According to PBEsol+U, a neutral O vacancy (site 2 of 2) in ZnFe2HfO6 in R3 (40-atom cell) has a calculated maximum bandgap in the neighbourhood of the Fermi energy of 0.984 eV and a calculated E_LUMO − E_HOMO of 0.448 eV.
At the SCAN level, SrPd2Ge2 in I4/mmm shows a density of states within about 0.4 eV of the Fermi energy of 0.507 states/eV per atom.
According to r2SCAN+SOC, the (110) surface of TiMoRe2 in Fm-3m (11.0 Å film) has a density of states within about 0.2 eV of the Fermi energy of 0.792 states/eV per atom.
At the vdW-DF-cx level, a Ba-on-La substitution in LaPt5 in P6/mmm (Ba doping level: 25%) shows a density of states within about 0.4 eV of the Fermi energy of 0.671 states/eV per atom.
According to PBEsol, Os4Cd3Si3 in C2/m has a density of states within about 0.2 eV of the Fermi energy of 0.722 states/eV per atom.
According to PET-OMat-S (machine-learned potential), Pb3S2Se(11-20) surface in P-3m1 (4.2 Å thick film) has an E_surf of 0.18 J/m2.
According to rev-vdW-DF2, a nanosheet of tungstenite (WS2) in P6_3/mmc (thickness of 4 layers) has a calculated VBM–CBM gap of 1.12 eV. As measured, WS2 (monolayer, P63/mmc) has an optical gap of 2.0 eV (monolayer, film, photoluminescence).
At the MACE-MPA-0+D3(BJ) (machine-learned potential) level, a neutral S monovacancy in CaS in I4/mmm ((001) biaxial strain ε = -1.5%, 32-atom cell, Ca-rich limit) shows a defect formation enthalpy ΔHf of 0.32 eV.
At the PBE level, SnPbSi2Ge4 in Pm shows a ΔEf of 0.16 eV atom⁻¹.
At the PET-OMAD-S (machine-learned potential) level, Al2InGa3Sb6(10-10) surface in P31m (13.1 Å thick film) shows an E_surf of 0.50 J/m2.
According to PBE0@PBE, CuPt-ordered GaP0.5As0.5(11-20) surface (7.8 Å thick film) has a calculated Eg (direct) of 2.920 eV. Experimentally, GaP0.5As0.5 (alloy, F-43m) has a smallest direct gap of 2.04 eV (polycrystal, 1e+17 carriers per cm³, 300 K, electroreflectance).
At the PW91 level, A15 Nb3In shows a density of states within about 0.4 eV of the Fermi energy of 1.360 states/eV per atom.
At the PBEsol level, a N-on-C substitution in HfC in I4/mmm (25% N-doped, under +1% (001) epitaxial strain) shows a lattice parameter a of 3.289 Å, a c lattice constant of 4.554 Å, a mean dopant–neighbour distance over the 6 closest atoms of 2.310 Å and a change in average atomic volume of -0.706 %.
At the PBE+D3(BJ) level, a Ge-on-Ga substitution (site 3 of 4) in Ga4TeSe2S in P3m1 (substituted fraction x = 1/16) shows a lattice parameter a of 3.825 Å, a c lattice constant of 15.82 Å, a mean dopant–neighbour distance over the 4 closest atoms of 2.614 Å and a change in average atomic volume of -0.227 %.
At the revPBE+D3(BJ) level, rock-salt LaTe in Fm-3m shows a mean atomic volume of 32.5 Å³ per atom. In the lab, it shows a volume of 33.32 Å³/atom (diffraction).
According to revPBE, a Ge-on-P substitution (next to 2 Al and 2 Ga) in Ga4Al4P3As5 in Pm (substituted fraction x = 1/6) has a calculated maximum bandgap in the neighbourhood of the Fermi energy of 0.846 eV and a calculated E_LUMO − E_HOMO of 0.000 eV.